Compound & Symmetry & System & Method & Remark & Result & experimental value \\
\hline
Mo3CrN4 & C2/m & - & r2SCAN+rVV10 & - & DOS near E$_{F}$ (about ±0.4 eV) 0.408 states/eV per atom; maximum local spin moment 2.010 μ_B & - \\
TiAsCl & P3m1, No. 156 & (0001) in-plane biaxial strain of +2% & optB88-vdW & - & softest optical mode frequency at q = 0 (negative if unstable) 117.9 1/cm & - \\
WC-type NbN & P$\bar{6}$m2, No. 187 & - & optB88-vdW & - & atomic volume 11.0 Å3/atom & volume = 10.44 Å³/atom (diffraction) \\
Mg2TiSiO6 & Cm & - & PBEsol & - & formation energy from the elements -2.91 eV atom⁻¹ & - \\
NiIn3 & P4/mmm & - & PBEsol & doubtful & DOS near E$_{F}$ (about ±0.2 eV) 0.499 states/eV per atom & - \\
manganese gallium nitride (Mn$_{3}$GaN) & Pm$\bar{3}$m, No. 221 & (001) in-plane biaxial strain of +1.6% & r2SCAN & - & net spin moment 1.72 Bohr magnetons per atom & - \\
TaMoCN & Cm, No. 8 & - & PBEsol & - & total DOS at the Fermi energy 0.139 states/eV per atom & - \\
B2 AlNi & Pm$\bar{3}$m, No. 221 & - & PBE & - & DOS near E$_{F}$ (about ±0.2 eV) 0.425 states/eV per atom & - \\
In$_{2}$S$_{2}$Se & P$\bar{3}$m1, No. 164 & - & LDA & - & DOS near E$_{F}$ (about ±0.2 eV) 0.397 states/eV per atom & - \\
Ga2AlN3 & Cm & +1.5% biaxial strain in the (001) plane, other dimensions held & PBE & - & mean distance to the closest neighbouring atom 1.946 Å; smallest first-neighbour distance of aluminum 1.910 Å; largest Al–ligand distance in the first coordination shell 1.945 Å & - \\
rubidium barium zinc fluoride (Rb$_{2}$BaZnF$_{6}$) & P4/mmm, No. 123 & - & LDA & doubtful & harmonic mean of the directional hole effective masses 0.821 mₑ & - \\
GeSi$_{3}$O$_{8}$ & Immm, No. 71 & - & PET-OMat-S (machine-learned potential) & - & softest optical mode frequency at q = 0 (negative if unstable) 183.2 1/cm & - \\